How well do first-principles methods describe spinel CdCr2O4 (Fd-3m)?

### Highest zone-center phonon (calculated without LO-TO splitting)
| source | value | notes |
|---|---|---|
| PBE0 | 706 cm⁻¹ | calculated |
| DFT (r2SCAN) | 691 cm⁻¹ | calculated |
| DFT (PBEsol) | 663 cm⁻¹ | calculated |
| PET-OMat, harmonic, on a structure that the potential relaxed and DFT didn't | 655 cm⁻¹ | calculated |
| hybrid DFT (HSE06) | 704 cm⁻¹ | calculated |
| DFT (LDA) | 682 cm⁻¹ | calculated |
| AM05 | 656 cm⁻¹ | calculated |
| rev-vdW-DF2 | 657 cm⁻¹ | calculated |
| HSE06+D3 | 720 cm⁻¹ | calculated |
| r²SCAN+U, harmonic | 692 cm⁻¹ | calculated |
| revTPSS | 661 cm⁻¹ | calculated |
| DFT (PBE) | 643 cm⁻¹ | calculated |
| RPBE | 626 cm⁻¹ | calculated |
| SCAN | 695 cm⁻¹ | calculated |
| measured | 647 cm⁻¹ | cubic spinel, single crystal, 290 K, Raman scattering |

### Electronic dielectric constant
| source | value | notes |
|---|---|---|
| hybrid DFT (HSE06) | 4.48 | calculated |
| DFT (PBEsol) | 6.47 | calculated |
| r²SCAN+U with independent particles and G0W0's gap, on the r²SCAN+U structure | 4.64 | calculated |
| revPBE | 6.04 | calculated |
| BLYP | 6.06 | calculated |
| DFT (LDA) | 7.02 | calculated |
| RPBE | 6 | calculated |
| r²SCAN+U with independent particles and HSE06's gap, on the r²SCAN+U structure | 4.36 | calculated |
| PBE+U | 5.44 | calculated |
| HSE06 with independent particles, by independent particles on HSE06's bands | 4.16 | calculated |
| DFT (PBE) | 6.15 | calculated |
| PBE+D3 | 6.15 | calculated |
| r²SCAN+U with independent particles and r²SCAN+U's gap, on the r²SCAN+U structure | 5 | calculated |
| HSE06+D3 | 4.44 | calculated |
| measured | 4.6 | cubic spinel, single crystal, infrared reflectivity fit |

### Lattice constant a
| source | value | notes |
|---|---|---|
| vdW-DF2 | 8.829 Å | calculated |
| DFT (LDA) | 8.455 Å | calculated |
| vdW-DF-cx | 8.582 Å | calculated |
| rev-vdW-DF2 | 8.617 Å | calculated |
| optB88-vdW | 8.643 Å | calculated |
| MS2 | 8.602 Å | calculated |
| revPBE+D3 | 8.631 Å | calculated |
| PBE0 | 8.597 Å | calculated |
| LAK | 8.704 Å | calculated |
| DFT (PBEsol) | 8.573 Å | calculated |
| DFT (r2SCAN) | 8.61 Å | calculated |
| r²SCANh | 8.591 Å | calculated |
| PBE+D3 | 8.62 Å | calculated |
| BLYP | 8.768 Å | calculated |
| measured | 8.6 Å | H1_1 (spinel type), diffraction |
| measured | 8.596 Å | cubic spinel, powder, 300 K, X-ray diffraction |
| measured | 8.584 Å | spinel |
| measured | 8.589 Å | cubic spinel, single crystal, 10 K, x-ray diffraction |

### Density
| source | value | notes |
|---|---|---|
| DFT (PBE) | 5.71 g/cm³ | calculated |
| DFT (PBEsol) | 5.887 g/cm³ | calculated |
| DFT (r2SCAN) | 5.84 g/cm³ | calculated |
| r²SCAN+rVV10 | 5.89 g/cm³ | calculated |
| r²SCAN+U | 5.81 g/cm³ | calculated |
| measured | 5.79 g/cm³ | cubic, 290 K |

### Volume
| source | value | notes |
|---|---|---|
| r²SCANh | 11.32 Å³/atom | calculated |
| DFT (PBEsol) | 11.25 Å³/atom | calculated |
| DFT (r2SCAN) | 11.4 Å³/atom | calculated |
| SCAN | 11.33 Å³/atom | calculated |
| revPBE+D3 | 11.48 Å³/atom | calculated |
| r²SCAN+U | 11.46 Å³/atom | calculated |
| DFT (PBE) | 11.65 Å³/atom | calculated |
| hybrid DFT (HSE06) | 11.35 Å³/atom | calculated |
| BLYP | 12.03 Å³/atom | calculated |
| PBE0 | 11.35 Å³/atom | calculated |
| DFT (LDA) | 10.79 Å³/atom | calculated |
| revPBE | 11.91 Å³/atom | calculated |
| BEEF-vdW | 11.87 Å³/atom | calculated |
| HSE06+D3 | 11.13 Å³/atom | calculated |
| measured | 11.34 Å³/atom | diffraction |

### Curie-Weiss temperature
| source | value | notes |
|---|---|---|
| r²SCAN+U | 35 K | calculated |
| measured | -88 K | spinel |